Within DFT-LDA, manganese(II) pyrophosphate (Mn2P2O7) (C2/m, no. 12) (relaxed from C2) (remark: not the ground state) is found to have a largest local magnetic moment (spin contribution) of 4.055 Bohr magnetons and an energy relative to the C2/m phase of 0.01 meV/atom.

Within revPBE, ScGaAlN3 (Imm2) is found to have an electron effective mass of 0.51 m₀.

Within PET-OMat-S (machine-learned potential), ZIS (ZnIn2S4) (Ama2, no. 40) is found to have a G_Hill of 18.67 GPa, a modulus of elasticity (Hill average) of 46.95 GPa, a maximum phonon frequency at Γ (simulation cell) of 317.4 cm⁻¹, a relative energy vs. I-4 ordering of 12.57 meV/atom, a Hill-averaged Poisson ratio of 0.257 and an aggregate compressional wave velocity V_P of 3.774 km/s.

A two-dimensional structure of NbSeI2 (ε_biax = -2.4% in plane) was studied in DFT (PBEsol), where its energy difference ΔE with respect to the unstrained lattice equals 11.48 meV/atom and its avg. in-plane σ_2D (tension > 0) equals -1.644 N/m.

Within DFT (PBE), a two-dimensional structure of HfPtSSe3 (remark: doubtful) is found to have a VBM depth below vacuum of 5.38 eV.

Within HSE03, Ba2ZrTiO6 (P4/mmm, no. 123) (external pressure of 16 GPa) is found to have a theoretical energy gap of 3.77 eV. Measurements on Ba2ZrTiO6 (alloy, Pm-3m) at ambient pressure find a band gap of 3.3 eV (diffuse reflectance).

Pb11Bi (Pmm2, no. 25) (uniaxial strain ∥ [001]: +0.8%) was studied in optB88-vdW, where its average volume per atom equals 33.7 Å³ per atom.

scandium niobate (ScNbO4) (P-4m2, no. 115) was studied in SevenNet-l3i5 (machine-learned potential), where its average volume per atom equals 10.9 Å³ per atom.

Within r2SCAN meta-GGA, ZnTlGaO4 (R3m, no. 160) is found to have a formation energy from the elements of -1.48 eV/atom.

HgBe2S3 (P6_3mc, no. 186) was studied in DFT-LDA, where its reciprocal of the direction-averaged inverse hole effective mass equals 0.517 m₀.

Within DFT (PBEsol), MgZr2O5 (Cmcm, no. 63) ((001) biaxial strain, ε = -1.5%) is found to have a theoretical lowest direct bandgap of 4.462 eV.

CdHgZn2S4 (P3m1, no. 156) ((10-10) biaxial strain, ε = +2%) was studied in r2SCAN meta-GGA, where its theoretical energy gap equals 1.00 eV.